crystal	symmetry	measured	functional	result
TiVO4	Cmmm	-	GGA-PBEsol	density of states within about 0.2 eV of the Fermi level 0.440 states/eV per atom; spin polarisation near the Fermi level 97.05 %; largest spin moment on one atom 0.888 μB
Bi2Te3 (dibismuth tritelluride)	R-3m	C44 25 GPa (Brillouin scattering near the c axis)	PET-MAD-S 1.6+D3(BJ) (machine-learned potential)	elastic constant C44 18.88 GPa; Poisson's ratio (Hill average) 0.265